First-principles data

Au (R-3m, No. 166) was studied in DFT (PBEsol), where its mean atomic volume equals 17.0 Å^3/atom. Experimentally, Au (Fm-3m) has a volume of 16.96 Å³/atom (diffraction).